Simulation summary

Cd2MgHgS2Te2 in Cm by PBEsol+D3(BJ) (remark: doubtful: the gap is so narrow that the bands may be crossed or inverted) -> theoretical E_gap 0.04 eV
monoclinic zirconia by HSE06 -> theoretical E_gap 5.27 eV; vs experiment: band gap 5.5 eV
NaBi, film, in (110) orientation,, ~14 Å thick ({100} of the parent cubic lattice) by LDA -> theoretical E_gap 0.00 eV
rock-salt BaSe in Fm-3m, (001) surface, 6.6 Å film by GGA-PBEsol -> theoretical E_gap 1.97 eV; vs experiment: bulk BaSe (Fm-3m): band gap 3.6 eV
rutile SnO2 in P42/mnm, (001) surface, 6.5 Å film by HSE06@PBE -> theoretical E_gap 2.21 eV; vs experiment: bulk SnO2 (rutile, P42/mnm): band gap 3.5 eV
Al2O3 in R-3, (11-20) surface, 4.8 Å film by PBE0@PBE -> theoretical E_gap 6.02 eV; vs experiment: bulk Al2O3 (sapphire, R-3c): band gap 9.0 eV
(11-20)-oriented Ge3C surface in R3m, no. 160, 7.3 Å slab by GGA-PBE (remark: doubtful: the gap is so narrow that the bands may be crossed or inverted) -> theoretical E_gap 0.03 eV
ScGe2SbSe5 in P3m1, no. 156 by r²SCAN -> theoretical E_gap 0.69 eV